DFT results

Formula	Symmetry	Case	Theory	Remark	Result	lab value
δ-MoN	P63mc	-	PW91	-	density of states within about 0.4 eV of the Fermi level 0.409 states/eV per atom	-
titanium vanadium tungsten nitride (TiVW₂N₂)	C222₁, No. 20	(001) biaxial strain, ε = -1%	r2SCAN meta-GGA	-	longest distance from W to its first shell of neighbours 2.134 Å; strain normal to the (001) plane 0.679 %	-
barium zirconium titanium oxide (Ba₂ZrTiO₆)	P4mm, No. 99	(110) biaxial strain, ε = -3%	PET-OMAD-S (machine-learned potential)	-	energy relative to the unstrained cell 23.77 meV/atom; mean in-plane stress, positive in tension -9.947 GPa	-
HfMoSe2Te2	-	sheet	DFT (PBE)	doubtful	work function 4.50 eV	-
CdHgSeTe	P3m1	-	MACE-MPA-0 (machine-learned potential)	-	elastic constant C44 11.17 GPa; Poisson's ratio (Hill average) 0.342; longitudinal speed of sound in a polycrystal 2.899 km/s; transverse speed of sound in a polycrystal 1.422 km/s; elastic Debye temperature 147.3 K	-
zirconium tantalum niobium nitride (Zr₂TaNb₂N₅)	R3m, No. 160	-	PET-MAD-S 1.6 (machine-learned potential)	-	energy of formation -1.46 eV per atom	-
As1 B3 P2	I4̄m2, No. 119	-	GW (G₀W₀@PBE)	-	computed smallest direct gap 1.813 eV	-
Cl3 P1 Y2	P4/mmm, No. 123	uniaxial [110] strain of +1%	DFT (PBEsol)	-	density of states within about 0.2 eV of the Fermi level 0.259 states/eV per atom; energy relative to the unstrained cell 0.677 meV/atom; uniaxial stress, positive in tension 0.884 GPa	-
silver copper nitride (Ag₃Cu₃N₂)	P4̄m2, No. 115	uniaxial [110] strain of -0.75%	DFT-LDA	-	computed band gap 0.47 eV	-
sodium gold oxide (NaAuO)	P4/mmm, No. 123	-	r²SCAN+D3(BJ)	doubtful: the gap is so narrow that the bands may be crossed or inverted	computed smallest direct gap 1.720 eV	-
C1 Hf1 Mo1 Si1	R3m, No. 160	-	DFT-LDA	doubtful: it includes the strain energy of another functional's geometry	energy of formation -0.45 eV per atom	-
SnReS2Te2	P-6m2	-	PBE+D3(BJ)	-	density of states within about 0.2 eV of the Fermi level 0.514 states/eV per atom; spin polarisation near the Fermi level 12.15 %; largest spin moment on one atom 0.344 μB	-
ordered Bi₂S₁.₅Te₁.₅	R3m, No. 160	(0001) biaxial strain, ε = +0.5%	PBE+D3(BJ)	doubtful: the gap is so narrow that the bands may be inverted	hole mass (harmonic mean over directions) 0.478 m_e	-
cesium manganese iodide (CsMnI₃)	P6₃/mmc, No. 194	(0001) biaxial strain, ε = -2.4%	r2SCAN meta-GGA	-	volume 39.6 Å³ per atom	unstrained CsMnI3 (P63/mmc): volume 40.42 Å³/atom (diffraction)
Li5InN2Te	P4/mmm	-	rSCAN	-	mean electron mass 0.24 electron masses	-
zinc selenide (ZnSe)	-	-	DFT-LDA	-	volume 21.6 Å³ per atom	volume 22.76 Å³/atom (diffraction)